First-principles data

* wurtzite MgO (P63mc): HSE06+BSE exciton binding energy (lowest direct state) 0.690 eV, energy of the lowest optically active exciton 4.386 eV, 589 nm refractive index with excitonic contributions included 1.753; vs expt.: MgO (Fm-3m): exciton binding = 0.08 eV (by optical reflectance); MgO (periclase, Fm-3m): refractive index = 1.74 (visible light)
* ScKRbF5 (Pmmm, No. 47): HSE06+BSE exciton binding energy (lowest direct state) 3.440 eV, energy of the lowest optically active exciton 5.656 eV, 589 nm refractive index with excitonic contributions included 1.502
* InLiRb2F6 (Fm-3m, No. 225): HSE06+BSE exciton binding energy (lowest direct state) 2.077 eV, energy of the lowest optically active exciton 6.159 eV, 589 nm refractive index with excitonic contributions included 1.562
* BSiPN4 (R3), +4.5% biaxial strain in the (10-10) plane: HSE06+BSE exciton binding energy (lowest direct state) 0.765 eV, energy of the lowest optically active exciton 4.876 eV, 589 nm refractive index with excitonic contributions included 2.059
* LaBaNaCl6 (P3, No. 143), in the unit cell of NaBaLaBr6: HSE06+BSE (remark: doubtful) exciton binding energy (lowest direct state) 1.639 eV, energy of the lowest optically active exciton 4.627 eV, 589 nm refractive index with excitonic contributions included 1.769
* HfN2O6F2 (P-3m1): HSE06+BSE exciton binding energy (lowest direct state) 1.266 eV, energy of the lowest optically active exciton 4.025 eV, 589 nm refractive index with excitonic contributions included 1.832
* Zr2CaTeO8 (Cmmm, No. 65), (001) biaxial strain, ε = +3%: HSE06+BSE exciton binding energy (lowest direct state) 0.767 eV, 589 nm refractive index with excitonic contributions included 2.074
* CdLi2I4 (Cmmm, No. 65): HSE06+BSE exciton binding energy (lowest direct state) 0.430 eV, 589 nm refractive index with excitonic contributions included 2.309